First-principles data

compound & space group & functional & result & measured \\
\hline
BaVTe3 & Cmc21 & r2SCAN+rVV10 & μ_V 1.76 Bohr magnetons & - \\
V2Ru5SiB2 & P4/mbm & DFT-r2SCAN & μ_V 0.74 Bohr magnetons & - \\
KNaMnS$_3$ & Cmcm & r2SCAN+rVV10 & μ_Mn 2.87 Bohr magnetons & - \\
ScMnP & Pnma & DFT-r2SCAN & μ_Sc -0.21 Bohr magnetons; μ_Mn 3.23 Bohr magnetons & - \\
Sc$_2$Mn$_2$Co$_{15}$ & R-3m & DFT-r2SCAN & μ_Sc -0.37 Bohr magnetons; μ_Mn 3.47 Bohr magnetons & - \\
CrTiO4 & P21/c & r2SCAN+U & μ_Cr 1.83 Bohr magnetons; μ_Ti 0.04 Bohr magnetons & - \\
SrCoNpO5 & C2/c & r2SCAN+U & μ_Co 2.45 Bohr magnetons; μ_Np 1.06 Bohr magnetons & - \\
ZrMnFe & Imma & DFT-r2SCAN & μ_Zr -0.83 Bohr magnetons; μ_Mn 2.85 Bohr magnetons; μ_Fe 2.29 Bohr magnetons & - \\
NaVP2Se6 & C2, #5 & r2SCAN+rVV10 & μ_V 1.81 Bohr magnetons & - \\
Ba3InP & C2/m & r2SCAN+rVV10 & μ_In 0.03 Bohr magnetons & - \\
CrMn$_2$Ir$_5$ & Pbam & DFT-r2SCAN & μ_Cr -2.77 Bohr magnetons; μ_Mn 3.23 Bohr magnetons & - \\
TlCr$_2$HfO$_8$ & P2/c & r2SCAN+U & μ_Cr 0.44 Bohr magnetons & - \\
Ni$_2$MnGeO$_6$ & R3 & r2SCAN+U & μ_Mn -2.62 Bohr magnetons & - \\
LaNiPt2 & R-3m & DFT-r2SCAN & μ_Pt 0.08 Bohr magnetons & - \\
Fe$_4$Co$_2$SnSi & P-4m2 & DFT-r2SCAN & μ_Co 1.37 Bohr magnetons; μ_Sn -0.05 Bohr magnetons; μ_Si -0.06 Bohr magnetons & - \\
Zr$_2$CoH$_5$ & P4/ncc & DFT-r2SCAN & μ_Co 1.06 Bohr magnetons & - \\
NH$_4$Fe(SO$_4$)$_2$·2H$_2$O & P1 & r2SCAN+U+rVV10 & μ_Fe 4.05 Bohr magnetons & - \\
Sr$_3$Ca$_2$Bi$_3$ & P6$_3$/mcm & r2SCAN+rVV10 & μ_Sr 0.06 Bohr magnetons & - \\
CrIrF$_6$ & R-3 & r2SCAN+U & μ_Cr 2.43 Bohr magnetons & - \\
Na$_2$TlCrCl$_8$ & P2/m & r2SCAN+U+rVV10 & μ_Cr 2.71 Bohr magnetons & - \\
CuMn(PO$_4$)$_2$ & P2$_1$/m & r2SCAN+U & μ_Cu 0.14 Bohr magnetons; μ_Mn 3.27 Bohr magnetons & - \\
NaPuGe$_2$Br$_8$ & P-1 & r2SCAN+U & μ_Pu 4.81 Bohr magnetons & - \\
Ce2USe4 & I-42d, #122 & r2SCAN+rVV10 & μ_Ce 1.21 Bohr magnetons; μ_U 2.77 Bohr magnetons & - \\
Sr$_2$Ca$_6$Au & Fm-3m & DFT-r2SCAN & μ_Sr 0.07 Bohr magnetons & - \\
La$_2$Ru$_2$I & P6$_3$/mmc & r2SCAN+rVV10 & μ_Ru 0.66 Bohr magnetons & - \\
EuVSi2O7 & C2 & r2SCAN+U & μ_Eu 6.15 Bohr magnetons; μ_V 1.34 Bohr magnetons & - \\
Ba4SbTe2 & I41/amd & r2SCAN+rVV10 & μ_Ba 0.05 Bohr magnetons & - \\
Tl3Mn2VSe6 & C2/m & DFT-r2SCAN & μ_Mn 4.05 Bohr magnetons; μ_V 2.02 Bohr magnetons & - \\
FePd$_3$ & R-3m & DFT-r2SCAN & μ_Fe 3.31 Bohr magnetons & FePd3 (ordered AuCu3 type, Pm-3m): ordered moment 2.73 μB (for Fe) \\
Sr$_3$Ca$_2$Sb$_3$ & P6$_3$/mcm & r2SCAN+rVV10 & μ_Sr 0.06 Bohr magnetons & - \\
Ce$_3$AmV$_4$O$_{16}$ & P-4m2 & r2SCAN+U & μ_Am 5.57 Bohr magnetons & - \\
Ac$_2$NiNpO$_8$ & P-1 & r2SCAN+U & μ_Ni 0.86 Bohr magnetons & - \\